First-principles data

Compound  Space group  Case  Method  Remark  Result  experimental value
trigonal Ba1 Mg2 P2  P-3m1  Ag_Mg center, 1-in-12 replacement  r2SCAN  -  energy of substitution 2.27 eV  -
tetragonal La1 O8 Ta1 Ti2(100) surface  I-4m2  10.6 Å slab  PW91  -  E_vac − E_CBM 4.10 eV  -
hexagonal B4 Re1 Ru1  P-6m2  V_Re⁰ center, relative to the pure elements, supercell of 24 atoms  r2SCAN  -  energy of formation 6.05 eV  -
orthorhombic ordered Si1.5Ge0.5C  Pmm2  B_Si center (site 2 of 4), 1-in-12 replacement  AM05  -  density of states within about 0.4 eV of the Fermi energy 0.112 states/eV per atom  -
hexagonal S1 Se1 Sn1  P63mc  -  LDA  -  calculated energy band gap 0.35 eV  S1 Se1 Sn1 (alloy, P-3m1): band gap 1.59 eV (nanostructure, diffuse reflectance)
B5N3As2  R3m  -  GFN1-xTB (tight binding)  -  bulk modulus B0 229 GPa  -
rhombohedral Be1 P2 Si1(11-20) surface  R3m  10.8 Å slab  PBEsol  -  ⟨dNN⟩ 2.149 Å; film thickness (nucleus to nucleus) 9.621 Å; minimum nearest-neighbour distance 2.067 Å  -
monoclinic ordered Mg0.2Cd0.8O  C2/m  Au_Cd center (site 2 of 2), 1-in-12 replacement  SevenNet-0 (machine-learned potential)  -  energy of substitution 2.75 eV  -
tetragonal Bi1 O8 Si2 Ta1(100) surface  I-4m2  10.3 Å slab  TPSS  -  IP 6.62 eV  -
tetragonal Ge3 Si2 Sn1(100) surface  I-4m2  4.1 Å film with H-terminated surfaces  HSEsol  -  calculated minimum direct band gap 2.098 eV  -
rhombohedral Al1 Bi3 O6  R3  -  PBE0@PBE  -  calculated widest DOS gap near the Fermi level EF 4.149 eV; calculated electronic gap between occupied and empty levels 4.149 eV  -
hexagonal Mo1 N2 Zr1  P-6m2  -  PBEsol  -  C33 439.7 GPa; C44 147.4 GPa; Poisson's ratio (Voigt–Reuss–Hill average) 0.304  -
tetragonal CaWO4 (calcium tungstate)  I41/a  (001)-oriented surface, 5.8 Å slab  HSE06@PBE  -  calculated energy band gap 6.11 eV  -
orthorhombic magnesium silicon nitride(100) surface  Pna21  7.9 Å slab  PBE  -  IP 4.61 eV  -
rock-salt TiC  Fm-3m  B substituting for C, 1 in 16  rSCAN  -  density of states within about 0.4 eV of the Fermi energy 0.151 states/eV per atom  -
WSi2  -  (001) film, about 12 Å thick, with As for the outermost Si  PBE  -  work function Φ 4.91 eV  -
zinc-blende ZnTe(110) surface  -  10.7 Å slab  PW91  -  E_vac − E_CBM 3.40 eV  ZnTe (F-43m): electron affinity 3.5 eV (300 K)
In6TeSe2S3  Cm  sheet, 1 layer  r2SCAN+D3(BJ)  doubtful: it includes the strain energy of another functional's geometry  formation energy per atom -0.60 eV/atom  -
monoclinic Nb1 Pd1 S6 Ta1  Cm  2D slab, 2 ML  PBE+D3(BJ)  -  work function Φ 5.50 eV  -
rhombohedral Y2O3 (yttrium oxide)  R-3c  (0001)-oriented surface, 10.1 Å slab  PBE  -  surface energy γ 1.38 J m⁻²  Y2O3 (cubic, Ia-3): mean surface energy 1.66 J/m² (surface enthalpy)
rhombohedral S1 Se1 W1  R3m  2D slab, 2 ML  r2SCAN  doubtful  E_vac − E_CBM 4.62 eV  -
orthorhombic C1 Si5  Imm2  -  PBE  doubtful: it includes the strain energy of another functional's geometry  formation energy per atom 0.13 eV/atom  -
monoclinic ordered SnS1.75Se0.25  Cm  2D slab, 1-layer slab  PBE+D3  doubtful  IP 6.52 eV  -
CaF2-type nickel disilicide(110) surface  -  9.6 Å slab  PBE  -  ⟨dNN⟩ 2.323 Å; film thickness (nucleus to nucleus) 7.775 Å; minimum nearest-neighbour distance 2.283 Å  -